DFT results

[r2SCAN] tetragonal AlGaZnS4 [I-4]: formation energy = -1.04 eV/atom
[r²SCAN+U] In3CrF6 [R-3]: formation energy = -2.33 eV/atom
[r2SCAN] Y2Be2GeO7 [P-421m]: formation energy = -3.13 eV/atom
[r²SCAN+rVV10] monoclinic Sr2P2Se6 [P2_1/c]: formation energy = -1.14 eV/atom
[r2SCAN] La2HfO5 [Pnma]: formation energy = -3.77 eV/atom
[r2SCAN] triclinic WLuO4Cl [P-1]: formation energy = -2.80 eV/atom
[r2SCAN] tetragonal CoSr2N2 [I4/mmm]: formation energy = -0.69 eV/atom
[r2SCAN] rhombohedral LuTlS2 [R-3m]: formation energy = -1.68 eV/atom
[r2SCAN] cubic Bi12SiO20 [I23]: formation energy = -1.45 eV/atom
[r2SCAN] YbPd2Ge2 [I4/mmm]: formation energy = -0.76 eV/atom
[r2SCAN] Sr4Bi6O19 [I23]: formation energy = -1.58 eV/atom
[r²SCAN+rVV10] monoclinic MoCr3Se8 [Pm]: formation energy = -0.58 eV/atom
[r2SCAN] Mg3CdS4 [P-43m]: formation energy = -1.44 eV/atom
[r²SCAN+rVV10] trigonal Ge2Te3 [P-31m]: formation energy = -0.04 eV/atom
[r2SCAN] δ-YH2: formation energy = -0.80 eV/atom [experimental value: formation enthalpy -219.6 kJ/mol (quoted from Khatamian and Manchester's Y-H assessment)]
[r2SCAN] tetragonal Co2CaP2 [I4/mmm]: formation energy = -0.86 eV/atom
[r2SCAN] rhombohedral ZnSmPO [R-3m]: formation energy = -2.07 eV/atom
[r²SCAN+rVV10] rhombohedral ZnMg4Se5 [R3m]: formation energy = -1.31 eV/atom
[r²SCAN+rVV10] BiSbOS2 [P4/nmm]: formation energy = -0.73 eV/atom
[r2SCAN] K2Zn2Be2Si3O11 [Imma]: formation energy = -2.65 eV/atom
[r2SCAN] tetragonal RbNbO5AsCl [P4/nmm]: formation energy = -2.13 eV/atom
[r²SCAN+U] CaMgCoF6 [P-31c]: formation energy = -3.46 eV/atom
[r2SCAN] trigonal W2InRbO8 [P-3m1]: formation energy = -2.25 eV/atom
[r²SCAN+U] tetragonal NiAsO4 [I4_1md]: formation energy = -1.19 eV/atom
[r²SCAN+rVV10] Ba6P3O [Cmc21]: formation energy = -1.47 eV/atom
[r²SCAN+rVV10] trigonal MoW2Te6 [P3m1]: formation energy = -0.15 eV/atom
[r2SCAN] Li4Sr3Si2N6 [C2/m]: formation energy = -1.07 eV/atom
[r2SCAN] cubic HfMg2O4 [Fd-3m]: formation energy = -3.25 eV/atom
[r²SCAN+U+rVV10] orthorhombic Bi2CoO7S [Pbcm]: formation energy = -1.52 eV/atom
[r2SCAN] MgInGaF6 [P312]: formation energy = -2.95 eV/atom
[r²SCAN+U] A-site-ordered perovskite Fe4Cu3DyO12: formation energy = -1.62 eV/atom
[r²SCAN+rVV10] tetragonal Mg2TeS [I-42d]: formation energy = -1.31 eV/atom